Simulation summary

Measurements on MoAl3 (Cm) find a volume of 15.11 Å³/atom (diffraction).
Q: What does EAM (force field) give for MoAl3 in I4/mmm (remark: doubtful: it relaxed to a cell whose proportions differ from the given one's by over 8%)?
A: The V/N is 17.0 Å³/atom.

Q: What does DFT-PBEsol give for Zr2HfBa3O9 in Cmmm (+3.6% shear deformation between [100] and [001])?
A: The average distance from each atom to its closest neighbor is 2.252 angstrom, the d_min(Hf–first shell) is 2.080 angstrom and the longest Hf–neighbour distance in the first coordination sphere is 2.089 angstrom.